First-principles data

crystal  symmetry  case  measured  functional  remark  volume [Å3/atom]
Ca3ZnO  Pm-3m  -  -  r²SCAN  -  22
Rb2CsRhF6  Fm-3m  -  -  GGA-PBEsol  -  20
TaHfSe2Te2  P2/m  -  -  BEEF-vdW  -  28
Cu7Si  Fm-3m  under uniaxial strain of +0.5% in the [110] direction  -  r²SCAN+rVV10  -  11
InSc3O6  R-3  -  -  MACE-MPA-0 (machine-learned potential)  -  13
CdO  I4/m  -  CdO (Fm-3m): volume 12.94 Å³/atom (diffraction)  r²SCAN  -  19
AgCuAu2Ba4As4  Imm2  -  -  r²SCAN+rVV10  -  27
CdAu2Sc  Fm-3m  -  -  PET-OMat-S (machine-learned potential)  -  19
SrRaBr4  R-3m  biaxial ε∥ = +1%, (0001) plane  -  PET-MAD-S 1.6+D3(BJ) (machine-learned potential)  -  37
Mn2DyO6  P-31m  -  -  r²SCAN  not the ground state  11
BiO2  C2/c  under uniaxial strain of -2.4% in the [100] direction  unstrained BiO2 (C2/c): volume 13.98 Å³/atom (diffraction)  HSE  -  14
4H-Ag  P6_3/mmc  biaxial ε∥ = -1%, (0001) plane  unstrained Ag (P63/mmc): volume 18.04 Å³/atom (diffraction)  PET-OMAD-S (machine-learned potential)  -  16